[MACE-MPA-0 (machine-learned potential)] tetragonal Nb2 Ni1 in #140: mean atomic volume = 16.0 Å³ per atom
[PBEsol] MgRh5Zn4 in P4/mmm: mean atomic volume = 13.4 Å³ per atom
[MACE-MPA-0 (machine-learned potential)] MgZn2Se2Te in Cmc21: mean atomic volume = 26.9 Å³ per atom
[PBEsol] rhombohedral La1 O6 Sc1 Ti2 in #146: mean atomic volume = 11.8 Å³ per atom
[HSE06] monoclinic Ge2 Se1 Te1 in #8: mean atomic volume = 25.3 Å³ per atom
[PET-OMat-S (machine-learned potential)] ZrCo2Ni4 in I4/mmm: mean atomic volume = 12.3 Å³ per atom
[HSE06] orthorhombic Ge1 Si1 in #69: mean atomic volume = 22.7 Å³ per atom
[PET-OMAD-S (machine-learned potential)] trigonal Ge1 Te2 Y3 in #164: mean atomic volume = 27.0 Å³ per atom
[PBEsol] VWSiC3 in Cm: mean atomic volume = 11.4 Å³ per atom
[PBEsol] Pt2CuAgBi4 in P2/m: mean atomic volume = 22.8 Å³ per atom
[SevenNet-l3i5 (machine-learned potential)] tetragonal Pd2 Sc3 in #123: mean atomic volume = 19.3 Å³ per atom
[rVV10] monoclinic Hf1 Se1 Te3 Zr1 in #8: mean atomic volume = 30.2 Å³ per atom
[PBEsol] tetragonal Pb4 S1 Se2 Te1 in #123: mean atomic volume = 29.1 Å³ per atom
[r²SCAN] AgNiO2 in C2/c: mean atomic volume = 11.4 Å³ per atom; vs experiment: AgNiO2 (R-3m): volume = 11.45 Å³/atom (diffraction)
[PBEsol] rhombohedral Cd2 Pt3 Si1 in #166: mean atomic volume = 16.4 Å³ per atom
[SOGGA] monoclinic Pb4 S2 Se3 Sn1 in #8: mean atomic volume = 26.5 Å³ per atom